DFT results

We ran RPBE on CaZn2P2 (space group P-3m1, No. 164) and found that its volume is 20.0 Å^3/atom. Measurements on it find a volume of 19.31 Å³/atom (diffraction).